Simulation summary

Within PBE, a (10-10) slab of hafnium niobium aluminum carbide (HfNbAlC) (space group #164) (8.3-Å-thick slab) is found to have a surface formation energy of 2.53 J m⁻².

Within PBEsol, a neutral Co vacancy in CoPd (space group R-3m) (32-atom cell) is found to have a density of states within about 0.4 eV of the Fermi energy of 1.199 states/eV per atom, a DOS spin polarization near E_F of -68.58 %, a net spin magnetisation per cell of 32.32 μ_B and a largest on-site spin moment of 1.902 μ_B.

A (100) slab of palladium nickel germanide (PdNiGe) (space group #129) (3.6-Å-thick slab) was studied in RPBE, where its density of states within about 0.2 eV of the Fermi energy equals 0.522 states/eV per atom.

Within optB88-vdW, a 2D slab of GST124 (GeSb2Te4) (space group #160) (2L) (remark: doubtful: the gap is so narrow that the bands may be crossed or inverted) is found to have a calculated lowest direct band-gap energy E_dir of 0.069 eV.

A (100) slab of hafnium tin oxide (HfSnO4) (space group #65) (6.7-Å-thick slab) was studied in MACE-MPA-0 (machine-learned potential), where its surface formation energy equals 0.76 J m⁻².

Within MACE-MPA-0 (machine-learned potential), zirconium scandium nitride (Zr3ScN4) (space group #221) is found to have a mixing energy relative to ScN and ZrN in the Fm-3m structure of -26.84 meV atom⁻¹.

Hg2Mg2SSe3 (space group #42) was studied in GW (G₀W₀@PBE), where its calculated E_gap equals 1.36 eV.

Within PET-OMat-S (machine-learned potential), manganese copper arsenide (Mn3CuAs2) (space group #99) is found to have an E_form of -0.16 eV/atom.

A 2D slab of 1T-tin diselenide (space group #164) (4L) was studied in LDA, where its cleavage energy E_cl equals 0.21 J m⁻².

A neutral S-on-Se antisite in PbCdSSe (space group R3m) (28-atom cell) was studied in HSE06@PBE, where its calculated largest energy gap near the Fermi level equals 1.317 eV and its calculated HOMO-LUMO energy gap ΔE_HL equals 1.317 eV.

Within PBEsol, the (11-20) surface of BaSb2O6 (space group P-31m) (10.8 Å film) is found to have a calculated E_gap of 2.12 eV.

A chlorine-for-sulfur substitution (site 1 of 3) in S3SeZn4 (space group #156) (1/12 substitution) was studied in PET-OMat-S (machine-learned potential), where its energy of substitution equals 0.63 eV.

Within PBE+D4, a (010) slab of Al2As4In3N (space group #160) (6.0-Å-thick slab) is found to have a VBM depth below vacuum of 5.02 eV.

Al4As3P (space group #215) was studied in PBE+D3(BJ), where its atomic volume equals 22.1 A^3/atom.

Within AM05+U, iron(III) bromide (FeBr3) (space group #148) (at a (0001) biaxial strain of -2.4%) is found to have a largest on-site spin moment of 4.074 μ_B. In experiments on unstrained FeBr3 (R-3), the ordered moment is 4.9 μB (single crystal, for Fe, 4.8 K, single-crystal neutron diffraction).

A neutral vacant carbon site (next to 1 Ge and 3 Pb) in C6Ge2Pb3Si (space group #157) (36-site supercell) was studied in PBE, where its average nearest-neighbor outward relaxation at the defect site equals -0.122 angstrom and its largest displacement magnitude among host-lattice atoms equals 0.162 angstrom.

A 2D slab of BrCl3N4Zr4 was studied in HSE06@PBE (remark: doubtful), where its VBM depth below vacuum equals 7.20 eV.

Within PBEsol, B20 nickel monosilicide is found to have a lattice parameter a of 4.468 angstrom, a D_calc of 6.462 g cm⁻³, an average nearest-neighbour interatomic distance of 2.342 angstrom and a shortest nearest-neighbor distance of 2.342 angstrom. Measurements on NiSi (orthorhombic, Pnma) find a density of 5.92 g/cm³ (theoretical density).

The (111) surface of AgCo3 (space group Pm-3m) (8.5 Å film) was studied in EAM (force field), where its surface formation energy equals 1.45 J m⁻².

A 2D slab of 1T-ferrous chloride (space group #164) (3L) was studied in LDA, where its total magnetic moment per atom equals 1.33 Bohr magnetons per atom.

A (110) slab of LaOS (space group #64) (8.1-Å-thick slab) was studied in r2SCAN, where its surface formation energy equals 0.98 J m⁻².

Within HSE06, europium lead telluride (EuPbTe2) (space group #166) is found to have a largest on-site spin moment of 6.729 μ_B.

Within MACE-MPA-0 (machine-learned potential), BNbO4 (space group #141) is found to have an atomic volume of 9.2 A^3/atom. In the lab, it shows a volume of 8.81 Å³/atom (diffraction).

Within HSE06@PBE, a (100) slab of magnesium metasilicate (MgSiO3) (space group #12) (18.9-Å-thick slab) is found to have a calculated E_gap of 6.27 eV. When bulk MgSiO3 (enstatite, Pbca) is measured, the band gap is 8.8 eV (300 K, normal-incidence specular reflectance).